Computed values

According to PET-OMat-S (machine-learned potential), BeO [F-43m] (+3% biaxial strain in the (001) plane) has a volume of 7.3 Å³ per atom. In experiments on unstrained BeO (P63mc), the volume is 6.90 Å³/atom (diffraction).